Calculated properties

| Crystal | Symmetry | System | Functional | Remark | Result | measured |
|---|---|---|---|---|---|---|
| Rh4Co5Ni | P-6m2 | - | MACE-MPA-0 (machine-learned potential) | - | V/N 12.6 Å³ per atom | - |
| In4B2P5Sb | P3m1 | - | PET-OMat-S (machine-learned potential) | without LO-TO splitting | top zone-centre optical mode 730 cm⁻¹ | - |
| IrNi3Si4Zr2 | P-4m2 | +0.5% biaxial strain in the (001) plane | MN15-L | - | DOS near E_F (about ±0.2 eV) 0.365 states/eV per atom | - |
| Ce2In8Pd | P4/mmm | - | mTASK | - | DOS near E_F (about ±0.4 eV) 0.603 states/eV per atom; spin polarization near E_F 38.04 %; maximum spin magnetic moment on a single atom 0.899 μB | - |
| orthorhombic uranium metal | - | - | BEEF-vdW | - | bulk modulus B 131 GPa | bulk modulus 113 GPa (single crystal, 300 K, isotropic average of measured single-crystal elastic constants) |
| Cs3KRb2S6 | Imm2 | - | SevenNet-l3i5 (machine-learned potential) | - | V/N 41.1 Å³ per atom | - |
| Ag2CO3 | P21/m | -1.5% uniaxial strain along [100] | LAK | - | V/N 13.1 Å³ per atom | unstrained Ag2CO3 (P21/m): volume 12.57 Å³/atom (diffraction) |
| Au3Mg2PdZn10 | Cm | - | DFT (r2SCAN) | - | V/N 15.8 Å³ per atom | - |
| K2O7Sb2Sr | I4/mmm | - | MACE-MPA-0 (machine-learned potential) | - | bulk modulus B 63 GPa | - |
| Nb4Rh5V | P4/mmm | +1.5% biaxial strain in the (001) plane | DFT (PBEsol) | - | DOS near E_F (about ±0.2 eV) 0.927 states/eV per atom; average of the two in-plane principal stresses (tension taken as positive) 5.071 GPa | - |
| CsHgSbCl6 | P312 | - | TASK | - | calculated bandgap energy 3.10 eV | - |
| Hf2ZrN | Cmmm | - | PET-MAD-S 1.6 (machine-learned potential) | - | minimum optical phonon frequency ω_min at the Γ point (imaginary modes negative) 111.1 cm⁻¹ | - |